DFT results

Al3As2Sb (Cm, monoclinic) by PET-OMAD-S (machine-learned potential) → elastic Debye temperature 328.3 K
2H-gallium antimonide, +2.4% [11-20] uniaxial strain by SevenNet-l3i5 (machine-learned potential) → volume 30.2 Å³/atom
TiNbN2 (P2/m, monoclinic) by PET-OMat-S (machine-learned potential) → volume 10.3 Å³/atom
PbSi5N8 (R-3m, rhombohedral) by MACE-MPA-0 (machine-learned potential) → energy of formation -0.44 eV/atom
rhombohedral perovskite cesium germanium chloride, in the CsGeBr3 lattice by rSCAN → theoretical smallest direct gap 2.381 eV
Ta2Se8I (I422, tetragonal) by DFT-PBE → lattice constant a 9.788 Å, lattice constant c 12.98 Å, density 5.983 g/cm³, mean distance to the nearest neighbour 2.546 Å; vs experiment: a = 9.531, c = 12.824 Å (295 K)
SrSnBr4 (P4/nmm) by DFT (LDA) → theoretical smallest direct gap 2.676 eV
K2SeBr6 (Fm-3m), -0.5% uniaxial strain along [110] by DFT-PBE → theoretical band gap 1.65 eV
cobalt digermanide (CoGe2) (Cmce, orthorhombic) by DFT-r2SCAN → density of states within about 0.4 eV of the Fermi level 0.372 states/eV per atom
SnGe3 (P63mc) by DFT-PBEsol → theoretical band gap 0.00 eV
barium antimonate (BaSb2O6) (P-31m, trigonal) by RPBE (remark: doubtful) → hole mass (harmonic mean over directions) 4.648 m_e
K4SnS4 (P-43m, cubic), (001) biaxial strain, ε = -1.5% by PET-MAD-S 1.6 (machine-learned potential) → volume 29.7 Å³/atom
SnSeTe (P-3m1, trigonal), in the MoSeTe lattice by DFT (LDA) → density of states within about 0.2 eV of the Fermi level 0.575 states/eV per atom
wurtzite zinc selenide, (0001) biaxial strain, ε = +2% by DFT-PBEsol → lattice constant a 4.059 Å, lattice constant c 6.460 Å, density 5.200 g/cm³, mean distance to the nearest neighbour 2.452 Å, shortest distance from Zn to its first shell of neighbours 2.452 Å, longest distance from Zn to its first shell of neighbours 2.469 Å; vs experiment: unstrained ZnSe (hexagonal, P63mc): a = 3.996, c = 6.53 Å; unstrained ZnSe (wurtzite, P63mc): density = 5.28 g/cm³
La2MnSb4 (P-4m2), +3.6% shear strain between [100] and [001] by DFT-PBEsol → net moment 0.00 μB/atom
LiTlF4 (R-3m, rhombohedral) by PW91 → theoretical smallest direct gap 2.856 eV